Calculated properties

With LAK on r2SCAN geometries, we obtain for a Zn atom (bonded to 4 O; 3.50 Å from the defect) (the higher in coupling of 2 such) at an O vacancy holding one H (charge -1; as H on metal; the missing O was bonded to 3 Ga; nearest metals Ga at 1.4 Å, In at 2.1 Å, Zn at 2.4 Å, Ga at 3.3 Å and Ga at 3.4 Å) in amorphous oxide with a metal composition of In:Ga:Zn = 1:3:2 (remark: such values missed their lab check; a learned potential made the glass; metals trap two of the electrons, and in HSE06 such forms are almost never as stable as charge +1; the sign means little, as η is near 1) a quadrupole coupling C_Q of ⁶⁷Zn of 30.0 MHz.

Calculations on monoclinic (P21/c) Hf0.5Zr0.5O2 with Al on 6.25% of the cation sites and compensating vacancies on 1.56% of the O sites (clamped to the polar phase's (111) plane at -2% biaxial strain, in its own lowest orientation, one quasi-random Hf15Zr15Al2O63 cell) with HSE06 on r2SCAN+rVV10 geometries (remark: not checked against measurements; the polar phase is strongly distorted; the monoclinic phase is strongly distorted) yield an energy relative to the polar Pca21 film of -11.1 meV per formula unit.

With PBEsol on r2SCAN geometries, we obtain for Nb2N in P-31m a formation energy of -1.07 eV per atom. As measured, it has a formation enthalpy of -255.6 kJ/mol (298.15 K, combustion bomb calorimetry).

Calculations on a free-standing (001) film of 6 cation layers cut from polar orthorhombic (Pca21) HfO2 (polar axis c, at -1.5% biaxial strain, with 1 × (OH⁻ added on the positive face and H⁺ added on the negative face) per 25 Å² cell) with r2SCAN+rVV10 (remark: the same calculation in HSE06 missed its lab check; sensitive to the arrangement of H; the k-mesh can miss a band edge) yield an ionisation energy (from the bulk band edge, polarization's positive face) of 6.88 eV and an ionisation energy (from the bulk band edge, polarization's negative face) of 7.22 eV.

Calculations on a freestanding (100) thin film (t = 1.72 nm) of As1 Ta1 in #109 (10 monolayers) with PBEsol on rescaled r2SCAN geometries (remark: this method missed its lab check on elements' work functions) yield a work function of 4.75 eV.

With r²SCAN, we obtain for a Zn atom (bonded to 4 O; 3.46 Å from the defect) at an O vacancy (charge +2; the missing O was bonded to 2 In and 1 Zn; nearest metals In at 2.0 Å, In at 2.1 Å, Zn at 2.8 Å, Zn at 3.3 Å and Zn at 3.5 Å) in a-InZnO (In:Zn = 1:1) (remark: such values missed their lab check; a learned potential made the glass) a quadrupole coupling C_Q of ⁶⁷Zn of 27.8 MHz and a field-gradient asymmetry η of 0.58.

Calculations on the gas-phase reaction InH3(NCMe) → InH3 + MeCN (NCMe: acetonitrile) with a collision-limit estimate on ωB97M(2)//PBE0-D3(BJ) (remark: not checked against measurements) yield a log10 of an upper bound on the high-pressure rate constant in s⁻¹ (200 °C) of 9.9, a log10 of an upper bound on the high-pressure rate constant in s⁻¹ (300 °C) of 11.0 and a log10 of an upper bound on the high-pressure rate constant in s⁻¹ (400 °C) of 11.7.

With ωB97M-V//ωB97X-D3(BJ), we obtain for the gas-phase dissociative electron attachment e⁻ + NiCpF → NiF⁻ + Cp (remark: not checked against measurements; a ground state's spin is unsure; an electronic state is unsure) a thermochemical threshold energy at 0 K of 2.13 eV.